DFT results

Task: estimate the AM05 result for Ti$_2$TaNbB$_8$ (Pmmm).
Answer: density of states within about 0.4 eV of the Fermi level 0.237 states/eV per atom

Q: What does PBEsol give for the (100) surface of FeCoB$_2$ (Pmn2$_1$) (7.5 Å film)?
A: The density of states within about 0.2 eV of the Fermi level is 0.606 states/eV per atom, the spin polarisation near the Fermi level is -62.48 % and the largest spin moment on one atom is 1.940 μB.

Task: estimate the LDA result for the (100) surface of BaCu$_2$PAs (I4mm) (4.1 Å film) (remark: doubtful).
Answer: density of states within about 0.2 eV of the Fermi level 0.347 states/eV per atom

Task: estimate the PBEsol result for Si8C7Ge (Pm).
Answer: density of states within about 0.4 eV of the Fermi level 0.085 states/eV per atom

Q: What does PBEsol give for the (0001) surface of CoAlO$_3$ (R-3) (17.1 Å film)?
A: The ionization energy is 5.90 eV.

Task: estimate the PBE result for Nb2CN (P4/mmm).
Answer: volume 11.0 Å³/atom

Q: What does PBE give for the (010) surface of WNbO$_4$ (Cmmm) (7.0 Å film)?
A: The density of states within about 0.2 eV of the Fermi level is 0.467 states/eV per atom.

Q: What does LDA give for a neutral Fe vacancy in marcasite FeS2 (Pnnm) (48-atom cell)?
A: The net spin moment of the cell is 1.965 μB and the largest spin moment on one atom is 0.404 μB.

Q: What does PET-OMAD-S (machine-learned potential) give for the (110) surface of PtAl4 (I4/m) (8.8 Å film)?
A: The surface energy is 0.81 J/m2.

Q: What does PBEsol give for a neutral H vacancy in SrHBr (P4/nmm) (24-atom cell)?
A: The net spin moment of the cell is 0.999 μB and the largest spin moment on one atom is 0.050 μB.

Experimentally, V (bcc, Im-3m) has a mean surface energy of 2.5 J/m².
Q: What does revPBE give for the (110) surface of body-centered cubic V (12.6 Å film) (remark: doubtful: it includes the strain energy of another functional's geometry)?
A: The surface energy is 2.34 J/m2.

Experiment gives VOCl (Pmmn) an ordered moment of 1.3 μB (for V, roughly, at 2 K, by neutron diffraction, on a powder).
Q: What does r²SCAN+rVV10 give for VOCl (Pmmn)?
A: The largest spin moment on one atom is 1.510 μB.

Task: estimate the PBE+D3(BJ) result for a neutral Bi-on-Se antisite (site 2 of 3) in Bi2Se3 (Pnma) (40-atom cell, Bi-rich).
Answer: formation energy 0.96 eV

Task: estimate the SevenNet-0 (machine-learned potential) result for Cs$_2$PbCdBr$_6$ (P4/mmm).
Answer: formation energy -1.38 eV/atom

Task: estimate the PBEsol result for the (110) surface of rock salt CdS (5.7 Å film).
Answer: surface energy 0.83 J/m2

Q: What does PBE give for a (010)-cut slab of ZrSi (about 8 Å thick, with Al for the outermost Si)?
A: The work function is 3.97 eV.

Q: What does PBEsol give for a Bi dopant on a Ge site (site 2 of 2) in GeSi$_2$N$_4$ (Pm) (12.5% Bi)?
A: The lattice constant a is 7.746 Å, the lattice constant b is 2.991 Å, the lattice constant c is 7.812 Å, the mean distance from the doped site to its 4 nearest neighbours is 2.127 Å and the change in volume per atom is 2.116 %.

Task: estimate the HSE06 result for the (100) surface of BaCdPF (P4/nmm) (10.9 Å film).
Answer: electron affinity 2.40 eV

Q: What does PBEsol give for ordered Sn$_{0.75}$Si$_{0.25}$O$_2$ (Immm)?
A: The lattice constant a is 6.168 Å, the lattice constant b is 6.557 Å and the lattice constant c is 6.574 Å.

Q: What does LDA give for the (11-20) surface of Li$_4$AuCuSb$_2$ (R3m) (6.8 Å film)?
A: The electron affinity is 3.60 eV.

Q: What does PBEsol give for the (010) surface of Ga$_3$Al$_2$As$_2$Sb$_3$ (Cm) (8.4 Å film)?
A: The electron affinity is 4.12 eV.

Experiment gives bulk Ag2GeS3 (Cmc21) a smallest direct gap of 2.13 eV (powder, UV-vis diffuse reflectance).
Task: estimate the PBEsol+D3(BJ) result for the (100) surface of Ag$_2$GeS$_3$ (Cmc2$_1$) (17.5 Å film).
Answer: calculated smallest direct gap 1.012 eV

As measured, bulk AlRu (Pm-3m) has a band gap of 0 eV (metallic, no gap).
Task: estimate the RPBE result for the (110) surface of B2 AlRu (6.4 Å film).
Answer: calculated band gap 0.00 eV

Q: What does MACE-MPA-0 (machine-learned potential) give for the (11-20) surface of Ga$_2$Al$_2$PAs$_3$ (R3m) (5.9 Å film)?
A: The surface energy is 0.64 J/m2.

Q: What does MACE-MPA-0 (machine-learned potential) give for Zr5TiV2C4N4 (P2/m)?
A: The volume is 11.3 Å³/atom.

Q: What does rigid-ion Morse (force field) give for the (100) surface of antiferrodistortive SrTiO$_3$ (8.2 Å film) (remark: doubtful)?
A: The surface energy is 1.62 J/m2.

As measured, Si (Fd-3m) has a volume of 20.02 Å³/atom (300 K, diffraction).
Q: What does MS2 give for diamond cubic Si (Fd-3m)?
A: The volume is 20.1 Å³/atom.

Q: What does PBE give for a neutral Ga vacancy (site 2 of 2) in InAlGa2O6 (Cm) (30-atom cell)?
A: The net spin moment of the cell is 2.999 μB and the largest spin moment on one atom is 0.542 μB.

Q: What does HSE06@PBE give for the (100) surface of MgZn2Te3 (Imm2) (4.4 Å film)?
A: The electron affinity is 2.70 eV.

Task: estimate the PBEsol result for the (001) surface of Nb$_2$HfO$_6$ (P4$_2$/mnm) (13.4 Å film).
Answer: mean distance to the nearest neighbour 1.983 Å, distance between the film's outermost nuclei 12.15 Å and shortest distance between two atoms 1.927 Å

Task: estimate the PBEsol result for the (001) surface of TiGe$_2$O$_6$ (C2) (17.3 Å film).
Answer: ionization energy 8.22 eV

Task: estimate the PBEsol result for ordered Hf$_{0.5}$Zr$_{0.5}$O$_2$ (P-4m2).
Answer: calculated widest gap near the Fermi level 4.224 eV and calculated gap between filled and empty levels 4.224 eV